First-principles data

When Zr₃HfS₆ (C2/m, monoclinic) is calculated with SevenNet-l3i5 (machine-learned potential), the mean atomic volume is 20.4 Å³/atom.
We ran r2SCAN on Bi₂Sr₂KRb (P4mm, tetragonal) and found that its mean atomic volume is 47.2 Å³/atom.
When W4Cr5 (I4/mmm) is calculated with r2SCAN, the mean atomic volume is 13.5 Å³/atom.
When RhSc₆As₂ (P6̄2m, hexagonal) is calculated with SevenNet-0 (machine-learned potential), the mean atomic volume is 20.0 Å³/atom.
We ran MEAM (force field) on NiCoCr₁₆ (C2/m, monoclinic) and found that its mean atomic volume is 11.8 Å³/atom.
When InAuSb (F4̄3m, cubic) is calculated with WC, the mean atomic volume is 25.4 Å³/atom.
When AgFeO₄ (I4₁/a, tetragonal) is calculated with OFR2, the mean atomic volume is 11.4 Å³/atom.
We ran PBEsol on Ag₂FeLa₅ (Pbam, orthorhombic) and found that its mean atomic volume is 28.2 Å³/atom.
When Y5AgIn4 (P4/mmm) is calculated with PBEsol, the mean atomic volume is 25.0 Å³/atom.
We ran PBEsol on AlGaHf (P4/nmm, tetragonal) and found that its mean atomic volume is 17.1 Å³/atom.
When 2H-WTe₂ is calculated with r²SCAN+rVV10, the mean atomic volume is 25.7 Å³/atom.
We ran HISS on AlCu₂Ba (C2/m, monoclinic) and found that its mean atomic volume is 23.5 Å³/atom.
We ran PET-MAD-S 1.6 (machine-learned potential) on Ru5Rh (P-6m2) and found that its mean atomic volume is 13.5 Å³/atom.
We ran PBEsol on MoTi₃C₃N (Cm, monoclinic) and found that its mean atomic volume is 9.8 Å³/atom.
When In2Te (Cmcm) is calculated with MACE-MPA-0 (machine-learned potential), the mean atomic volume is 32.0 Å³/atom.
When La₂Mg₃Sr (P4/mmm, tetragonal) is calculated with r2SCAN, the mean atomic volume is 33.2 Å³/atom.
We ran MACE-MPA-0 (machine-learned potential) on Ni₄Co₂TaTi (Pmm2, orthorhombic) and found that its mean atomic volume is 12.2 Å³/atom.
When Li₁₂As₂BiP (Imm2, orthorhombic) is calculated with LDA, the mean atomic volume is 16.0 Å³/atom.
We ran PBEsol on Mo₄NbTa₂Ti (R3̄m, rhombohedral) and found that its mean atomic volume is 16.1 Å³/atom.
When Ga₃MgBa (I4̄m2, tetragonal) is calculated with PET-OMAD-S (machine-learned potential), the mean atomic volume is 23.1 Å³/atom.
When rock-salt YTe (Fm-3m) is calculated with optPBE-vdW, the mean atomic volume is 29.7 Å³/atom. In the lab, it shows a volume of 28.57 Å³/atom (diffraction).
We ran r2SCAN on VYN₂ (P6₃/mmc, hexagonal) and found that its mean atomic volume is 11.1 Å³/atom.
When GaSc₂Te (Cmcm, orthorhombic) is calculated with PBEsol, the mean atomic volume is 21.7 Å³/atom.
We ran SevenNet-0 (machine-learned potential) on YSc3Al4O12 (Pm) and found that its mean atomic volume is 9.8 Å³/atom.
We ran vdW-DF-cx on ScClI₂ (C2/m, monoclinic) and found that its mean atomic volume is 35.2 Å³/atom.
When Mo₃W₅ (P4/mmm, tetragonal) is calculated with r2SCAN, the mean atomic volume is 15.8 Å³/atom.
We ran MACE-MPA-0 (machine-learned potential) on Ga₃AlCa₂B₄O₁₄ (R3, rhombohedral) and found that its mean atomic volume is 14.0 Å³/atom.
We ran r2SCAN on Y3AlN (Cmcm) and found that its mean atomic volume is 22.1 Å³/atom.
We ran r2SCAN on WScN₃ (P2₁/m, monoclinic) and found that its mean atomic volume is 14.0 Å³/atom.
We ran PBEsol on FeNaO₆I (P312, trigonal) and found that its mean atomic volume is 12.5 Å³/atom.
When Al₆NiRh₅ (Immm, orthorhombic) is calculated with HSE06, the mean atomic volume is 12.9 Å³/atom.
When ZrNa₂Cl₆ (R3̄, rhombohedral) is calculated with r²SCAN+D3(BJ)-ATM, the mean atomic volume is 25.8 Å³/atom.